First-principles data

According to optB88-vdW, Sc3HfCu2 [P4/mmm] has a V/N of 19.1 Å^3/atom.
At the PBEsol level, stannite Cu2HgGeS4 [I-42m] (+0.5% (110) biaxial strain) shows a V/N of 19.6 Å^3/atom. In the lab, unstrained Cu2HgGeS4 (I-42m) shows a volume of 19.84 Å³/atom (diffraction).
At the r²SCAN+rVV10 level, IrNiGeSi [Pmc21] shows a V/N of 13.7 Å^3/atom.
According to r²SCAN+rVV10, AlB3N4 [Pm] (-0.5% [001] uniaxial strain) has a V/N of 7.5 Å^3/atom.
At the rVV10 level, tritin tetraoxide (Sn3O4) [P21/c] (+2% [001] uniaxial strain) shows a V/N of 17.3 Å^3/atom.
According to LDA, elpasolite-type NaK2GaF6 [Fm-3m] has a V/N of 13.0 Å^3/atom.
According to LDA, MgCd2Te3 [Cc] has a V/N of 33.4 Å^3/atom.
According to PBEsol, Ti2MoAl2 [Amm2] has a V/N of 15.6 Å^3/atom.
According to SevenNet-0 (machine-learned potential), Zr5TiO3 [P31m] has a V/N of 14.9 Å^3/atom.
According to HSE06, SnLa2TiO6 [P21/c] has a V/N of 14.3 Å^3/atom.
According to SOGGA11, Ga2AsSb [R-3m] has a V/N of 21.5 Å^3/atom.
According to HSE06, sodium ozonide (NaO3) [P21] (-0.5% [001] uniaxial strain) (remark: doubtful: it relaxed to a cell whose proportions differ from the given one's by over 8%) has a V/N of 13.5 Å^3/atom. When unstrained NaO3 (Imm2) is measured, the volume is 13.33 Å³/atom (diffraction).
At the r2SCAN level, Ta3Cr2 [I4/mmm] shows a V/N of 15.3 Å^3/atom.
According to MACE-MPA-0 (machine-learned potential), La4Lu2O9 [P-3m1] has a V/N of 15.2 Å^3/atom.
At the PBEsol level, Na2Cu2ZrTe4 [C2/m] shows a V/N of 24.8 Å^3/atom.
At the PBEsol level, In4AlN5 [R3m] shows a V/N of 14.5 Å^3/atom.
At the vdW-DF-cx level, LiMgLaPd2 [I-4m2] (+0.8% [100] uniaxial strain) shows a V/N of 20.2 Å^3/atom.
At the r2SCAN level, magnesium metasilicate post-perovskite [Cmcm] shows a V/N of 8.1 Å^3/atom. Measurements on MgSiO3 (Pbca) find a volume of 10.42 Å³/atom (diffraction).
According to HSE06, Hf3SnO8 [P-43m] has a V/N of 10.9 Å^3/atom.
According to PBEsol, SiO2 [C2] (-1.6% biaxial strain in the (010) plane) has a V/N of 14.9 Å^3/atom. Measurements on unstrained SiO2 (P3121) find a volume of 12.62 Å³/atom (diffraction).
According to r2SCAN, CdSiP2 [I-42d] (+1% biaxial strain in the (100) plane) has a V/N of 21.5 Å^3/atom.
At the r²SCAN+rVV10 level, Pd9Al2Cd [P-3m1] shows a V/N of 14.8 Å^3/atom.
At the r2SCAN level, Li2AcBS4 [I-42m] shows a V/N of 19.0 Å^3/atom.
At the PET-MAD-S 1.6 (machine-learned potential) level, SnHg2TeSSe [P21] shows a V/N of 32.0 Å^3/atom.
According to r2SCAN, ordered CuGaSe0.5Te1.5 [C2] (-3.6% (001) biaxial strain) has a V/N of 24.9 Å^3/atom.
At the LAK level, MgWPd6 [P4/mmm] shows a V/N of 16.0 Å^3/atom.
According to rVV10, carbon bisulfide (CS2) [R-3c] (at p = 4 GPa) has a V/N of 20.0 Å^3/atom.
At the r2SCAN level, SrIr2In2 [I4/mmm] shows a V/N of 22.5 Å^3/atom.
According to PET-OMat-S (machine-learned potential), TbNbSi [P4/nmm] has a V/N of 21.1 Å^3/atom.
According to PBEsol, HfRu4Zn2Ge [P4/mmm] has a V/N of 14.0 Å^3/atom.
At the PBEsol level, SrCuH3 [Cmc21] (at p = 10 GPa) shows a V/N of 10.1 Å^3/atom.
According to PBEsol, CdZnSnSe4 [I-4] (+1% biaxial strain in the (001) plane) has a V/N of 26.6 Å^3/atom.